Calculated properties

formula; space group; system; measured; theory; remark; result
α-potassium tetrahydridoborate; F-43m, cubic; +2% [110] uniaxial strain; -; SevenNet-l3i5 (machine-learned potential); -; "E_strain 0.275 meV atom⁻¹; uniaxial normal stress (compression negative) 0.355 GPa"
ε-tantalum(III) nitride; P-62m, hexagonal; -; volume = 11.34 Å³/atom (diffraction); SevenNet-0 (machine-learned potential); -; atomic volume 11.5 Å³ per atom
IrCoSi4; R-3m; -; -; PET-OMat-S (machine-learned potential); -; E_f -0.45 eV per atom
orthorhombic perovskite barium metatitanate; -; -2.4% isotropic strain within the (001) plane; -; DFT-PBEsol; doubtful; maximum distance from Ba to its first-shell neighbors 2.974 Å
tetragonal barium aluminum tantalate; P4/mmm, tetragonal; +1% isotropic strain within the (001) plane; -; HSE06@PBE; -; calculated energy gap 2.73 eV
monoclinic Pb₄SSeTe₂; P2/m, monoclinic; -; -; DFT-PBE; -; "unit-cell edge length a 7.761 Å; b-axis lattice constant 4.481 Å; lattice constant c 7.765 Å; mass density 7.793 g cm⁻³; average distance from each atom to its closest neighbor 3.115 Å; ∠(a, c) of the conventional cell 109.5 deg"
orthorhombic Ge₂Ni₂Ru₃Si₃; Cmmm, orthorhombic; -; -; PBE+D3(BJ); -; atomic volume 12.4 Å³ per atom
half-Heusler InLiSn; F-43m, cubic; -; -; DFT-PBE; without LO-TO splitting; highest optical phonon frequency at Γ 200 1/cm
tetragonal GaIn₂Sb₃; I-4m2, tetragonal; -; -; DFT-PBEsol; -; "unit-cell edge length a 4.518 Å; lattice constant c 19.16 Å; mass density 5.645 g cm⁻³; average distance from each atom to its closest neighbor 2.746 Å"
rhombohedral CGa₂S; R3m, rhombohedral; -1% [0001] uniaxial strain; -; r²SCAN+D3(BJ); -; atomic volume 16.0 Å³ per atom
titanium(III) bromide; -; 2D sheet, +0.75% in-plane biaxial strain; -; MS2; -; total magnetic moment per atom 0.25 Bohr magnetons per atom
fluorite-type silicon(IV) oxide; Fm-3m, cubic; -; SiO2 (P3221): volume = 12.58 Å³/atom (298 K, diffraction); PBE+D3(BJ); -; atomic volume 8.0 Å³ per atom